Computed values

Calculations on MgMnTe₂ (space group #115) with r2SCAN yield a largest local moment of 4.39 μB, a magnetic polarization J of 0.00 T and an energy change from FM to the most stable non-FM ordering of -53 meV per magnetic atom.

Calculations on Ag₂MnV₂O₇ (space group #113) with r²SCAN+U yield a largest local moment of 4.00 μB, a magnetic polarization J of 0.00 T and an energy change from FM to the most stable non-FM ordering of -1 meV per magnetic atom.

With r2SCAN, we obtain for ThFe₄Al₈ (space group #139) a largest local moment of 2.12 μB, a magnetic polarization J of 0.00 T, a magnitude of the spin polarization at the Fermi level of 0.00 % and an energy change from FM to the most stable non-FM ordering of -19 meV per magnetic atom. In the lab, it shows an ordered moment of 1 μB (powder, for Fe, 1.5 K, neutron diffraction).

With r2SCAN, we obtain for BaMn2Ge2 (space group I4/mmm) a largest local moment of 3.92 μB, a magnetic polarization J of 0.00 T, a magnitude of the spin polarization at the Fermi level of 0.00 % and an energy change from FM to the most stable non-FM ordering of -92 meV per magnetic atom. Experiment gives it an ordered moment of 3.66 μB (for Mn, 2 K, neutron powder diffraction).

With r2SCAN, we obtain for L12 CoNi₃ a largest local moment of 2.08 μB, a magnetic polarization J of 1.14 T, a magnitude of the spin polarization at the Fermi level of 80 % and an energy change from FM to the most stable non-FM ordering of 70 meV per magnetic atom. Experiment gives Co0.25Ni0.75 (alloy, fcc, Fm-3m) a saturation moment per atom of 0.876 μB (298 K). Experiment gives CoNi3 (Fm-3m) an ordered moment of 1.9 μB (for Co, neutron diffraction).

With HSE06, we obtain for Gd₆WO₁₂ (space group #148) a largest local moment of 6.84 μB, a magnetic polarization J of 0.00 T and an energy change from FM to the most stable non-FM ordering of -3 meV per magnetic atom.

With r2SCAN, we obtain for Mn3Si (space group Fm-3m) a largest local moment of 3.08 μB, a magnetic polarization J of 0.26 T, a magnitude of the spin polarization at the Fermi level of 100 % and an energy change from FM to the most stable non-FM ordering of -124 meV per magnetic atom. When it is measured, the ordered moment is 0.19 μB (single crystal, for Mn, single-crystal neutron diffraction).

Calculations on Ti₃Cu₂O (space group #213) with r2SCAN (remark: the magnetic order is undecided) yield a largest local moment of 0.43 μB, a magnetic polarization J of 0.00 T, a magnitude of the spin polarization at the Fermi level of 0.00 % and an energy change from FM to the most stable non-FM ordering of -4 meV per magnetic atom.